We ran an optimally tuned hybrid (PBE-based, with a spin-orbit correction) on CaZn2P2 (P-3m1, no. 164) and found that its computed smallest vertical gap minus fundamental gap at the optimally tuned hybrid level is 0.39 eV.
We ran r²SCAN on Sc2CuAl2 (C2/m, no. 12) and found that its mass per unit volume is 3.70 g/cm^3, its energy above the lowest-energy combination of other phases is 70 meV atom⁻¹, its cohesive energy is 4.24 eV atom⁻¹ and its N(EF) is 0.62 per eV per atom.
We ran r²SCAN on Ti2ZnN (Cmcm, no. 63) and found that its lowest principal value of ρe-ph at 300 K from r2SCAN with any correction for spin-orbit interaction is 38.25 μΩ-cm.
We ran r²SCAN on a (110)-oriented chalcopyrite silver gallium selenide surface and found that its surface energy γ is 0.34 J/m^2.
We ran HSEsol on chalcopyrite silver gallium sulfide (I-42d, no. 122) and found that its V/N is 20.9 Å^3/atom. As measured, it has a volume of 21.30 Å³/atom (diffraction).
When Zn4BeS5 (I-4) is calculated with r²SCAN+rVV10, the bulk elastic modulus is 85 GPa.
When Re2AlSi3 (P4mm, no. 99) is calculated with r²SCAN, the vF (rms) is 6.09 10⁵ m/s.
We ran HSE06 on Zr3SnO8 (P1, no. 1) and found that its computed band gap Eg is 5.12 eV.
We ran PBEsol on Ta2Ru (I4/mmm) and found that its total magnetic moment per atom is 0.00 Bohr magnetons per atom.
When SrSn3Se4 (Cmmm) is calculated with r²SCAN, the E_f is -0.87 eV atom⁻¹.
We ran the Boltzmann equation for a metal (r²SCAN, scaled by Ziman's formula, with PBEsol's spin-orbit correction) on Pd6BeSb2 (P-62m) and found that its phonon-limited resistivity at 77 K from the Ziman formula (r2SCAN, including any spin-orbit correction) is 3.84 μΩ-cm.
When potassium nickel phosphate (Pna21, no. 33) is calculated with r²SCAN+U, the V/N is 14.0 Å^3/atom. When it is measured, the volume is 14.12 Å³/atom (diffraction).